Calculated properties

r2SCAN gives Ti2AlC MAX phase (P63/mmc) an electronic density of states near the Fermi level (within about 0.2 eV) of 0.323 states/eV per atom, a G_VRH of 124.7 GPa, a polycrystalline Young's modulus (Hill) of 291.7 GPa, a stiffness matrix element C11 of 326.6 GPa, a stiffness matrix element C12 of 64.01 GPa and a stiffness matrix element C13 of 62.09 GPa. In experiments on it, the shear modulus is 119 GPa (polycrystal, resonant ultrasound spectroscopy) and the Young's modulus is 278 GPa (MAX phase, hexagonal). HSE06 predicts that NiAs-type NbS (P63/mmc, No. 194) (-2.25% uniaxial deformation along [11-20]) has an electronic density of states near the Fermi level (within about 0.2 eV) of 0.549 states/eV per atom, a Fermi-surface average of v_F of 6.499 10⁵ m/s, a strain energy per atom of 4.248 meV per atom and a uniaxial stress (tension positive) of -4.206 GPa. PET-OMat-S (machine-learned potential) gives TiV3Co8 (P-4m2, No. 115) (remark: without LO-TO splitting) a top zone-centre optical mode of 394 cm-1. PET-OMAD-S (machine-learned potential) predicts that CuAl4Sb4Te (Cm, No. 8) has a G_VRH of 17.97 GPa, a polycrystalline Young's modulus (Hill) of 48.22 GPa, a Poisson's ratio ν_H in the Hill approximation of 0.342, a longitudinal wave speed c_L in a polycrystal of 4.019 km s⁻¹, a polycrystalline shear wave velocity of 1.970 km s⁻¹ and an elastic Debye temperature θ_D of 216.4 K. PET-OMat-S (machine-learned potential) predicts that Ba2CoNiN2 (Pmmm, No. 47) has a formation energy per atom of -0.39 eV per atom. vdW-DF-C09 gives MnGeO2 (Cmc21, No. 36) a net spin moment of 0.00 μB/atom. r2SCAN gives HfTiPd2Ni2Al2 (Pmn21, No. 31) (+2% biaxial strain in (001), no Poisson relaxation) an average nearest-neighbor distance of 2.629 Å, a minimum distance from Al to its nearest neighbors of 2.614 Å and a d_max from Al to its first coordination shell of 3.158 Å. PBEsol gives Pb2SnTiO6 (R3m, No. 160) a directionally averaged hole effective mass (harmonic mean) of 0.737 mₑ and a relative total energy (Fm-3m phase taken as zero) of -9.93 meV per atom. HSE06 gives CoF2 (Pa-3, No. 205) (parallel spins) a maximum spin magnetic moment on a single atom of 2.784 μB. As measured, CoF2 (rutile, P42/mnm) has an ordered moment of 2.57 μB (powder, for Co, neutron diffraction). LDA predicts that BeAg2SiTe3S (P1, No. 1) has a mean atomic volume of 24.0 Å³/atom. r2SCAN+rVV10 gives ZrMoSe2Te2 (P2/m, No. 10) a ρ of 6.455 g/cm^3, an average nearest-neighbor distance of 2.681 Å, a unit-cell parameter a of 6.397 Å, a unit-cell parameter b of 3.675 Å, a length of lattice vector c of 6.579 Å and a cell angle beta (conventional cell) of 93.31 °. HSE06 gives BaS (P63/mmc, No. 194) (+6.75% shear, axes [0001] and [11-20]) a calculated bandgap of 2.86 eV. In the lab, unstrained BaS (NaCl type, Fm-3m) shows a band gap of 3.81 eV (single crystal, 2 K, indirect, X conduction band to Gamma valence band).